DFT results

compound; symmetry; system; functional; remark; result; measured
ZrSnS2Se2; -; Cl substituting for Se in a sheet, 12.5% Cl; GGA-PBE; -; "height between the outermost atoms 3.423 Å; mean distance from the doped site to its 3 nearest neighbours 2.839 Å; change in area per atom 1.292 %"; -
Ba2FeNbO6; P4/mmm; neutral vacancy on the oxygen sublattice (V_{O}) (next to 1 Fe and 1 Nb), pure-element reservoirs, 30-atom supercell; r2SCAN meta-GGA; not the ground state; formation energy 4.5 eV; -
BaH2; Fm-3m; barium-site strontium (Sr_{Ba}), on 1 of 16 sublattice sites; SevenNet-l3i5 (machine-learned potential); -; substitution energy 0.1 eV; -
Al2AsP; P4/mmm; -; GFN1-xTB (tight binding); -; "shear modulus (Hill average) 40.09 GPa; Young's modulus (Hill average) 104.8 GPa; energy of mixing from AlAs and AlP in the Fm-3m structure -42.95 meV/atom; Poisson's ratio (Hill average) 0.307; longitudinal speed of sound in a polycrystal 6.016 km/s; transverse speed of sound in a polycrystal 3.178 km/s"; -
FeSb2; -; (001)-oriented slab, film thickness ~8 Å; AM05; -; "density of states within about 0.2 eV of the Fermi level 1.032 states/eV per atom; spin polarisation near the Fermi level -42.86 %; largest spin moment on one atom 2.480 μB"; -
Ga6Te3SeS2; -; sheet; GGA-PBEsol; doubtful: the cell and its end members may not have kept one structure; energy of mixing from Ga2TeSe and Ga2TeS as such sheets -1.603 meV/atom; -
ordered Hf0.75Zr0.25O2; P-42m; hafnium-site scandium (Sc_{Hf}) (site 2 of 2), on 1 of 6 sublattice sites; PBEsol+U; doubtful; "net spin moment of the cell 0.036 μB; largest spin moment on one atom 0.003 μB"; -
MgPb; P4/mmm; -; GGA-PBE; -; volume 26 Å³ per atom; -
InAl2N2P; P3m1; -; GGA-PBEsol; -; density of states within about 0.4 eV of the Fermi level 0.081 states/eV per atom; -
Co3Pt2Cu3; P4mm; -; GGA-PBEsol; -; "lattice constant a 3.645 Å; lattice constant c 7.262 Å"; -
Ta2AgAl5; P4/mmm; silver-site platinum (Pt_{Ag}), on 1 of 4 sublattice sites; revPBE; -; density of states within about 0.4 eV of the Fermi level 0.458 states/eV per atom; -
Ga3PAs2; P63mc; (10-10) surface, 10.2 Å film; GGA-PBEsol; -; "mean distance to the nearest neighbour 2.378 Å; distance between the film's outermost nuclei 8.609 Å; shortest distance between two atoms 2.252 Å"; -
MgZn5O6; P3m1; neutral vacancy on the zinc sublattice (V_{Zn}) (site 5 of 5), pure-element reservoirs, 36-atom supercell; r2SCAN meta-GGA; -; formation energy 6.1 eV; -
wurtzite SiGe; P63mc; (11-20) surface, 7.9 Å film, hydrogen-capped; rev-vdW-DF2; -; ionization potential 5.0 eV; -
W3Se5S; -; 2D sheet; SCAN; doubtful; electron affinity 3.8 eV; -
RhPtPb4; I422; -; r2SCAN meta-GGA; -; volume 23 Å³ per atom; -
Sc3AlO6; R3; -; HSE06 hybrid DFT; -; calculated band gap 6.2 eV; -
GaP; I-4m2; Se substituting for P, under +2.4% of biaxial strain in the (001) plane, 1 in 16; PET-OMat-S (machine-learned potential); -; substitution energy -0.1 eV; -
InGa3Se3S; P3m1; selenium-site phosphorus (P_{Se}) (site 1 of 3), on 1 of 12 sublattice sites; PBE+D3(BJ); -; substitution energy 1.4 eV; -
SnMoS4; Cm; 2D sheet, 1 ML; DFT-LDA; -; density of states within about 0.2 eV of the Fermi level 0.317 states/eV per atom; -
Ru3Co (100) surface; Imm2; film thickness 4.0 Å; GGA-PBE; doubtful: it includes the strain energy of another functional's geometry; surface energy 3.1 J/m²; -
V; Im-3m; (110) surface, 6.4 Å film; GGA-PBE; -; calculated band gap 0.0 eV; bulk V (Im-3m): band gap = 0 eV (a metal, no gap)
CaMg2Sb2; P-3m1; (0001) surface, 7.5 Å film; r2SCAN meta-GGA; -; electron affinity 2.3 eV; -
SnC (10-10) surface; P6_3mc; hydrogen-terminated film, 6.2 Å thick; GGA-PBEsol; -; surface energy relative to the bulk and H2 molecules -0.172 J/m²; -
NiCuAl; I4mm; -; PET-OMat-S (machine-learned potential); -; bulk modulus 149 GPa; -
K2RbCl3 (110) surface; I4/mmm; film thickness 6.3 Å; GGA-PBEsol; -; surface energy 0.1 J/m²; -
InGa2AsP2; Cc; -; AM05; -; mean electron effective mass 0.07 electron masses; -
BaSnS2 (010) surface; P2_1/c; film thickness 18.0 Å; PBE+D3; -; surface energy 0.4 J/m²; -
BaSrTi2O6; Fm-3m; -; GGA-PBEsol; -; "density 5.646 g/cm³; mean distance to the nearest neighbour 2.135 Å; lattice constant a 7.885 Å; mean distance from Ti to its 6 nearest neighbours 1.971 Å"; -
theta-Al2O3; C2/m; (100) surface, 5.8 Å film; r2SCAN meta-GGA; -; surface energy 0.8 J/m²; Al2O3 (phase not stated): mean surface energy = 0.905 J/m² (polycrystal)
CoRuNi3Si10; Imm2; -; r2SCAN meta-GGA; -; "density 5.184 g/cm³; mean distance to the nearest neighbour 2.320 Å; lattice constant a 3.790 Å; lattice constant b 5.454 Å; lattice constant c 19.12 Å; mean distance from Co to its 8 nearest neighbours 2.305 Å"; -
WC-type VC (11-20) surface; -; film thickness 7.0 Å; GGA-PBEsol; -; largest spin moment on one atom 0.000 μB; -